Formula & Space group & Case & measured & Functional & Remark & net spin moment [μB per atom] \\
\hline
monoclinic Cr₃BaO₆ & No. 12 & - & - & r²SCAN & - & 0.80 \\
cubic Zn₂Fe₂OF₆ & No. 227 & - & - & r²SCAN & - & 0.00 \\
hexagonal Fe₆ZrGe₆ & No. 191 & under biaxial strain of -1.2% in the (11-20) plane & - & PBEsol & - & 0.58 \\
double perovskite Sr2FeCoO6 & Fm-3m & - & SrFe0.5Co0.5O3 (alloy, Pm-3m): saturation moment per atom = 0.604 μB & LDA & - & 0.56 \\
tetragonal MnNaK₂F₆ & No. 139 & under biaxial strain of +1.2% in the (001) plane & - & PBE & - & 0.40 \\
HfVSe2Te2 & - & sheet & - & HSE06 & - & 0.30 \\
tetragonal Ni₉Pt₂Fe & No. 123 & +2% uniaxial strain parallel to [001] & - & PBE & - & 0.79 \\
monoclinic AlFeBi₂O₆ & No. 12 & - & - & PBE & doubtful & 0.25 \\